monoclinic Mg5ZnO6 (C2/m, No. 12); RPBE (remark: doubtful: it includes the strain energy of another functional's geometry); formation energy per atom -2.38 eV per atom
orthorhombic BaSrHfTiO6 (Pmm2, No. 25); MACE-MPA-0 (machine-learned potential); formation energy per atom -3.39 eV per atom
tetragonal Mg4CdS5 (I-4m2, No. 119); DFT-PBE (remark: doubtful: it includes the strain energy of another functional's geometry); formation energy per atom -1.24 eV per atom
monoclinic In2Ga2Al2SbAs5 (C2, No. 5); DFT-PBEsol; formation energy per atom -0.25 eV per atom
GeAs, 2D form; DFT-PBE; formation energy per atom -0.04 eV per atom
SrSi2 (P4132); DFT-PBEsol; formation energy per atom -0.42 eV per atom; vs experiment: SrSi2 (I41/amd): formation enthalpy -0.4177 eV/atom (298 K, Knudsen effusion mass spectrometry and weight loss)
monoclinic GaAl2InO6 (Cm, No. 8); PBE+D3(BJ) (remark: doubtful: it includes the strain energy of another functional's geometry); formation energy per atom -2.28 eV per atom
monoclinic Ga4SeS3 (Cm, No. 8); PBE+D3(BJ); formation energy per atom -0.68 eV per atom
Ti2SnGeO8 (P-1); DFT-PBE (remark: doubtful: it includes the strain energy of another functional's geometry); formation energy per atom -2.25 eV per atom
orthorhombic HfTiNb2Ge8 (C222, No. 21); WC; formation energy per atom -0.47 eV per atom
orthorhombic Cu3Sn (Pmmn, No. 59); revPBE (remark: doubtful: it includes the strain energy of another functional's geometry); formation energy per atom 0.02 eV per atom; vs experiment: formation enthalpy -32.8 kJ/mol (orthorhombic Cu3Ti type)
tetragonal SrHfO3; MACE-MPA-0 (machine-learned potential); formation energy per atom -3.55 eV per atom; vs experiment: SrHfO3 (monoclinic): formation enthalpy -1783.6 kJ/mol (298 K)
monoclinic La2ScInO6 (P21/c, No. 14); DFT-PBE; formation energy per atom -3.01 eV per atom
CsKAgBiI5Br (Imm2); DFT-PBEsol; formation energy per atom -1.02 eV per atom
SnPtS4, 2D form; DFT-PBEsol; formation energy per atom -0.45 eV per atom
chalcopyrite AgInSe2 (I-42d); DFT (LDA); formation energy per atom -0.36 eV per atom; vs experiment: formation enthalpy -241.8 kJ/mol
monoclinic NbAsP (C2/m, No. 12); PW91 (remark: doubtful: it includes the strain energy of another functional's geometry); formation energy per atom -0.61 eV per atom
monoclinic InGaSeTe (C2, No. 5); DFT (LDA) (remark: doubtful: it includes the strain energy of another functional's geometry); formation energy per atom -0.28 eV per atom
Ga2ScInO6 (R3); DFT-PBEsol; formation energy per atom -2.24 eV per atom
beta-Ge3N4 (P63/m); DFT-PBE (remark: doubtful: it includes the strain energy of another functional's geometry); formation energy per atom -0.03 eV per atom; vs experiment: Ge3N4 (phase not stated): formation enthalpy -61.9 kJ/mol (298 K)
tetragonal BiOCl; revTPSS (remark: doubtful: it includes the strain energy of another functional's geometry); formation energy per atom -1.36 eV per atom; vs experiment: formation enthalpy -366.9 kJ/mol (298.15 K)
monoclinic VSnS4 (C2/m, No. 12); SevenNet-l3i5 (machine-learned potential) (remark: doubtful: it includes the strain energy of another functional's geometry); formation energy per atom -0.52 eV per atom
Mg3HgGe2Se8 (C2); PET-OMat-S (machine-learned potential); formation energy per atom -0.65 eV per atom
orthorhombic LuSc2N3 (Immm, No. 71); MACE-MPA-0+D3(BJ) (machine-learned potential); formation energy per atom -2.10 eV per atom